First-principles data

rigid-ion Morse (force field) gives ZnGe2O5 in Cmcm a K_0 of 191 GPa.
MACE-MPA-0+D3(BJ) (machine-learned potential) gives Ba2ZrPbO6 in Fm-3m an atomic volume of 15.6 Å^3/atom.
WC gives neutral H at an interstitial site in W2B in I4/mcm (24-atom supercell at -2% (001) epitaxial strain) a near-Fermi-level density of states (DOS, window half-width ≈ 0.4 eV) of 0.523 states/eV per atom.
GGA-PBE gives the (100) surface of orthorhombic MgGeN2 in Pna21 (8.2 Å film) (remark: doubtful: it includes the strain energy of another functional's geometry) a surface formation energy of 1.62 J/m2.
SevenNet-0 (machine-learned potential) gives Li2AgCd in F-43m (remark: without LO-TO splitting) a highest optical phonon frequency at Γ of 252 1/cm.
DFT-LDA predicts that the (001) face of rock-salt ZrC in Fm-3m (14.0 Å slab) (remark: doubtful: it includes the strain energy of another functional's geometry) has a surface formation energy of 1.95 J/m2. Experiment gives ZrC (Fm-3m) a mean surface energy of 0.9 J/m².
PBE+D3(BJ) gives a 2D sheet of PtS2 in P-3m1 (number of layers: 4) an average nearest-neighbor distance ⟨d_NN⟩ of 2.390 angstrom, a separation of the outermost nuclei along the surface normal of 16.61 angstrom and an average interlayer spacing of 4.722 angstrom.
GGA-PBEsol gives B replacing Si in ordered Ge0.875Si0.125 in R3 (1/4 substitution) an a-axis lattice constant of 9.638 angstrom, a c of 5.961 angstrom, an avg. dopant–NN distance (4 neighbors) of 2.126 angstrom and an atomic volume change ΔΩ/Ω_0 of -2.809 %.
HSE06 hybrid DFT gives Al replacing Sn (site 2 of 2) in ordered Sn0.2Si0.8 in Cm (1/6 substitution) (remark: doubtful) a total spin magnetic moment of the cell of 0.000 μ_B and a largest on-site spin moment of 0.000 μ_B.
r2SCAN+D4 predicts that neutral Li on the Al site in LiAlSi in P4/nmm (24-atom supercell, elemental reference states) (remark: doubtful: it includes the strain energy of another functional's geometry) has an E_f of 0.02 eV.
GGA-PBEsol predicts that a neutral Ga interstitial in LaPd2Ga3 in P6/mmm (36-atom cell) has a near-Fermi-level density of states (DOS, window half-width ≈ 0.4 eV) of 0.377 states/eV per atom.
GGA-PBE predicts that the (100) face of MnAs in Pnma (8.1 Å slab) (remark: doubtful: it includes the strain energy of another functional's geometry) has a surface formation energy of 1.54 J/m2.
PBE+D3(BJ) predicts that ordered GaTe0.5Se0.5 in P3m1 has a calculated E_gap of 0.33 eV. Measurements on GaTe0.5Se0.5 (alloy, monoclinic, C2/m) find a band gap of 1.8 eV (nanostructure, photoluminescence).
PET-OMat-S+D3(BJ) (machine-learned potential) predicts that a 2D sheet of BiSbSeTe2 in C2/m (layer count 1) has a cleavage energy E_cl of 0.39 J/m2.
GGA-PBEsol gives the (001) face of rock-salt ScS in Fm-3m (12.9 Å slab) a surface formation energy of 0.59 J/m2.
GGA-PBE predicts that the (001) surface of GeSiO4 in P21/c (4.7 Å film) has an IP of 8.16 eV.